Nd3FeGaS7 (P63): calculated and measured properties

### Volume
| source | value | notes |
|---|---|---|
| experiment | 21.49 Å³/atom | 293 K, diffraction |
| DFT (r2SCAN) | 22.03 Å³/atom | calculated |